Q: What does PBE+U give for triclinic CsK<sub>2</sub>NiF<sub>6</sub> (P-1)?
A: The magnetic moment per atom is 0.10 μB/atom.

Q: What does DFT-r2SCAN give for trigonal Ag<sub>3</sub>RhCo<sub>6</sub> (P3m1) (using the Ir<sub>3</sub>RhCo<sub>6</sub> cell parameters)?
A: The magnetic moment per atom is 1.16 μB/atom.

Task: estimate the DFT-HSE06 result for tetragonal Rh<sub>2</sub>CoSn (I4/mmm).
Answer: magnetic moment per atom 0.60 μB/atom
When Rh2CoSn (I4/mmm) is measured, the saturation moment per atom is 0.61 μB.

Task: estimate the DFT-PBEsol result for tetragonal Cs<sub>2</sub>MnF<sub>5</sub> (P4/mmm) ((001)-plane biaxial strain: +0.5%) (remark: not the ground state).
Answer: magnetic moment per atom 0.50 μB/atom

Task: estimate the AM05 result for LaMn2GeSi (I4mm) (+1.5% biaxial strain in the (001) plane, other dimensions held).
Answer: magnetic moment per atom 0.72 μB/atom

Q: What does WC give for tetragonal LaCoBi<sub>2</sub> (P4/nmm)?
A: The magnetic moment per atom is 0.26 μB/atom.

Q: What does r2SCAN+SOC give for rhombohedral Ba<sub>4</sub>TiRu<sub>3</sub>O<sub>12</sub> (R-3m) (under an applied pressure of 7.5 GPa)?
A: The magnetic moment per atom is 0.20 μB/atom.

Q: What does DFT-r2SCAN give for tetragonal Ti<sub>4</sub>IrCo (P4/mmm) (+1.2% shear, axes [100] and [001]) (remark: doubtful)?
A: The magnetic moment per atom is 0.08 μB/atom.